{"formula": "MoSeS", "sg": "P-3m1", "experimental value": "MoSeS (P3m1): optical gap 1.78 eV (film, 1 layer, 0 K, photoluminescence of the neutral exciton)", "xc": "DFT-HSE06", "theoretical VBM–CBM gap [eV]": 1.29}
{"formula": "SbAsTe₃", "sg": "R3m, rhombohedral", "xc": "rev-vdW-DF2", "formation energy per atom [eV/atom]": -0.05}
{"formula": "Cd₉Mg₂Sr", "sg": "I4₁/amd, tetragonal", "xc": "DFT-r2SCAN", "magnetic moment [μB per atom]": 0.00}
{"formula": "chalcopyrite BeGeAs₂", "xc": "DFT-HSE06", "theoretical smallest direct gap [eV]": 1.66, "theoretical fundamental gap including spin–orbit effects [eV]": 1.10}
{"formula": "Rh₆SrAs₄", "sg": "P6̄m2, hexagonal", "case": "(101̄1) facet", "xc": "DFT-r2SCAN", "surface energy [J/m²]": 1.24}
{"formula": "La₂SeF₄", "sg": "R3̄m, rhombohedral", "xc": "DFT-r2SCAN", "modulus of elasticity in shear [GPa]": 44, "E-modulus [GPa]": 116}
{"formula": "Cd₃Nb(H₂PO₃)₈·4H₂O", "sg": "P1, triclinic", "xc": "r2SCAN+rVV10", "bulk modulus [GPa]": 38}
{"formula": "Cu₂SiS₃", "sg": "Imm2, orthorhombic", "xc": "r2SCAN+rVV10", "formation energy per atom [eV/atom]": -0.54}
{"formula": "AlCr₈Ta₃", "sg": "P3m1, trigonal", "xc": "DFT-r2SCAN", "bulk modulus [GPa]": 244}
{"formula": "GaHf", "sg": "Pnma, orthorhombic", "xc": "DFT-PBEsol", "bulk modulus [GPa]": 134}
{"formula": "BaAg2SiS4", "sg": "I222", "case": "(011) surface", "xc": "r2SCAN+rVV10", "surface energy [J/m²]": 0.63}
{"formula": "Ag₂Pt", "sg": "P3̄m1, trigonal", "case": "(011̄2) facet", "xc": "DFT-r2SCAN", "surface energy [J/m²]": 1.26}
{"formula": "YRbTe₂", "sg": "P6₃/mmc, hexagonal", "xc": "DFT-r2SCAN", "theoretical VBM–CBM gap [eV]": 1.74}
{"formula": "RuInSr₂O₆", "sg": "P2₁/c, monoclinic", "xc": "DFT-r2SCAN", "density [g/cm3]": 6.21, "E_compound − E_competing phases [meV/atom]": -19, "cohesion energy [eV/atom]": 5.15}
{"formula": "BiDySe₃", "sg": "R3m, rhombohedral", "xc": "HSE06+D3", "remark": "4f moments left out", "magnetic moment [μB per atom]": 0.00}
{"formula": "PbCs₂Te₃", "sg": "Pnma, orthorhombic", "xc": "r2SCAN+rVV10", "theoretical VBM–CBM gap [eV]": 0.37}